tetragonal SnHgCuAgTe$_4$ (space group I$\bar{4}$), -1.5% axial strain in the [100] direction | DFT-PBEsol | mean atomic volume 31.0 A^3/atom
monoclinic Al$_2$Sc$_2$YN$_5$ (space group C2/m), +1% biaxial (001) strain at constant perpendicular cell length | hybrid DFT (HSE06) | calculated band gap 1.89 eV
Li2BaSiO4 (space group I-42m), -1% biaxial strain in the (100) plane | B3PW91 | calculated band gap 6.78 eV
orthorhombic BiAu$_2$Ba$_4$P (space group Pmmm) | DFT-PBEsol | lowest optical-branch frequency at the BZ center (negative for an imaginary mode) 29.69 cm^-1
monoclinic Bi$_3$SbV$_4$O$_{16}$ (space group P2) | PET-OMat-S (machine-learned potential) | mean atomic volume 13.8 A^3/atom
Li2AgF3 (space group P-3m1), at 3 GPa | AM05 | mean atomic volume 9.8 A^3/atom
hexagonal Sc$_3$O (space group P6$_3$22) | SCAN | electronic DOS in a window of about ±0.2 eV centered on the Fermi energy 1.288 states/eV per atom
rhombohedral Ti$_5$Si (space group R32), under 7.5 GPa | WC | electronic DOS in a window of about ±0.2 eV centered on the Fermi energy 0.916 states/eV per atom
CrV2MoO6 (space group R3), -2.4% biaxial strain in the (0001) plane, other dimensions held | MS0 (remark: doubtful) | electronic DOS in a window of about ±0.2 eV centered on the Fermi energy 0.469 states/eV per atom | max. atomic spin moment m$_s$ 2.498 Bohr magnetons
monoclinic ReSn2S3Se3 (space group Cm) | r²SCAN+rVV10 | theoretical density 6.215 g/cm3 | average nearest-neighbor distance ⟨d$_{NN}$⟩ 2.522 Å | cell parameter a 12.45 Å | unit-cell edge length b 3.451 Å | c lattice constant 10.39 Å | β (conventional cell) 115.1 deg
In2O3 (space group C2/m), at 15 GPa | DFT (r2SCAN) | cell parameter a 13.29 Å | unit-cell edge length b 3.237 Å | c lattice constant 8.138 Å | theoretical density 8.045 g/cm3 | average nearest-neighbor distance ⟨d$_{NN}$⟩ 2.098 Å | d$_{min}$(O–first shell) 2.031 Å [lab value: In2O3 (bixbyite, Ia-3) at ambient pressure: density = 7.12 g/cm³ (theoretical density from X-ray cell)]
monoclinic CdAg$_2$SiSe$_2$Te$_2$ (space group Pc) | PET-OMat-S (machine-learned potential) | bulk modulus B$_0$ 41 GPa
monoclinic CrMn$_2$Te$_6$ (space group C2/m) | rev-vdW-DF2 | mean atomic volume 25.3 A^3/atom
triclinic CrCa$_2$As$_3$ (space group P$\bar{1}$) | hybrid DFT (HSE06) | calculated band gap 0.00 eV
triclinic C$_{12}$H$_{12}$Br$_4$CuN$_2$ (space group P$\bar{1}$), biaxially strained by -0.8% in the (100) plane | rVV10 (remark: doubtful: a missing or small moment may come from starting with too little spin, or none) | calculated band gap 0.00 eV
UNiGa5 (space group P4/mmm) | DFT-PBEsol (remark: not the ground state) | mean atomic volume 16.7 A^3/atom [lab value: volume = 17.32 Å³/atom (diffraction)]